{"compound": "ordered BaSe0.25Te0.75", "space_group": "Cmmm", "system": "-0.8% (001) biaxial strain", "method": "revM11", "calculated energy band gap [eV]": 6.69}
{"compound": "CaMgAu2Sn", "space_group": "F222", "method": "SG4", "calculated energy band gap [eV]": 0.00}
{"compound": "SrCa3S4", "space_group": "R-3m", "method": "HSE06", "calculated energy band gap [eV]": 3.38}
{"compound": "Br1 Ca2 Sb1", "space_group": "P4/mmm", "method": "PBEsol", "calculated energy band gap [eV]": 0.00}
{"compound": "Pt3Pd2Cu", "space_group": "P-3m1", "method": "HSE06", "calculated energy band gap [eV]": 0.00}
{"compound": "CaTiCu2", "space_group": "P4/mmm", "method": "PBEsol+SOC", "calculated energy band gap [eV]": 0.00}
{"compound": "Sc2NbZn", "space_group": "P4/mmm", "system": "-2.4% biaxial strain in the (100) plane", "method": "PBEsol", "calculated energy band gap [eV]": 0.00}
{"compound": "Ge3 Si1 Ta4 Ti4", "space_group": "Amm2", "system": "-1.2% (100) biaxial strain", "method": "PBEsol", "calculated energy band gap [eV]": 0.00}
{"compound": "SrCdS2O8", "space_group": "R-3", "method": "r²SCAN-L", "calculated energy band gap [eV]": 4.73}
{"compound": "AgCuAl2Te4", "space_group": "I-4", "system": "+1% biaxial strain in the (100) plane", "method": "HSE06", "calculated energy band gap [eV]": 2.02}
{"compound": "Pb5 S1 Se2 Te2", "space_group": "R3m", "method": "LDA", "calculated energy band gap [eV]": 0.32}
{"compound": "Li2 Mg1 Sb2 Zn1", "space_group": "P-4m2", "method": "HSE06", "calculated energy band gap [eV]": 1.53}
{"compound": "Be3 Cd3 Se1 Te5", "space_group": "P3m1", "method": "LDA", "calculated energy band gap [eV]": 0.78}
{"compound": "H6 Mn1 Na3", "space_group": "R-3", "system": "-3.6% (11-20) biaxial strain, out-of-plane dimension fixed", "method": "PBEsol+SOC", "calculated energy band gap [eV]": 0.00}
{"compound": "Cu5 Rh1", "space_group": "P4/mmm", "system": "cell parameters taken from AuCu5", "method": "r2SCAN", "calculated energy band gap [eV]": 0.00}
{"compound": "Al1 Cl6 Lu1", "space_group": "C2", "method": "r²SCAN+D3(BJ)", "calculated energy band gap [eV]": 5.27}
{"compound": "Cd5 Mg1 S4 Se2", "space_group": "P-3m1", "method": "HISS", "calculated energy band gap [eV]": 1.07}
{"compound": "In1 Mg1 Ni1 Sc2", "space_group": "Cmcm", "method": "HSE12s", "calculated energy band gap [eV]": 0.00}
{"compound": "Fe1 P1", "space_group": "I4_1md", "method": "PBEsol+SOC", "calculated energy band gap [eV]": 0.00}
{"compound": "F1 H2 K2 Na1", "space_group": "Cm", "system": "-2.4% (001) biaxial strain", "method": "GW (G₀W₀@r²SCAN)", "calculated energy band gap [eV]": 6.34}
{"compound": "MgZnSe2", "space_group": "R3m", "system": "+3% biaxial strain in the (0001) plane", "method": "SOGGA11-X", "calculated energy band gap [eV]": 4.12}
{"compound": "Ag1 Mo6 Pt1", "space_group": "Pm-3", "method": "LDA (VWN)", "calculated energy band gap [eV]": 0.00}
{"compound": "Ba2 La1 O6 Ru1", "space_group": "R-3", "method": "B1WC", "remark": "not the ground state", "calculated energy band gap [eV]": 1.88}
{"compound": "Hf3ZrTi2Au3Cu3", "space_group": "Cmm2", "method": "HISS", "calculated energy band gap [eV]": 0.00}
{"compound": "HgZn4Se4Te", "space_group": "Imm2", "method": "r2SCAN", "calculated energy band gap [eV]": 0.91}
{"compound": "SrSnS3", "space_group": "R-3c", "method": "MGGAC", "calculated energy band gap [eV]": 1.04}
{"compound": "Al1 S1 Se2 Te1 Tl1 Zn1", "space_group": "P1", "method": "LDA (VWN)", "calculated energy band gap [eV]": 0.68}
{"compound": "Ag2 Au1 Ba1 Pt1", "space_group": "I4mm", "method": "PBEsol", "calculated energy band gap [eV]": 0.00}
{"compound": "4H-ZnS", "space_group": "P63mc", "system": "+1.2% biaxial strain in the (0001) plane", "experimental value": "unstrained ZnS (4H, P63mc): band gap = 3.85 eV", "method": "LDA", "calculated energy band gap [eV]": 1.91}
{"compound": "Ag1 C1 N1 O1", "space_group": "P2_1/m", "method": "LDA", "calculated energy band gap [eV]": 3.03}
{"compound": "zincblende MgTe", "system": "ε_[001] = +2.4%, uniaxial", "experimental value": "unstrained MgTe (zincblende, F-43m): band gap = 3.4 eV (direct, low temperature)", "method": "DSH", "calculated energy band gap [eV]": 3.65}
{"compound": "rhombohedral LaGaO3", "space_group": "R-3c", "system": "ε_[1-100] = +1.2%, uniaxial", "experimental value": "unstrained LaGaO3 (Pnma): band gap = 4.4 eV", "method": "LDA", "calculated energy band gap [eV]": 3.39}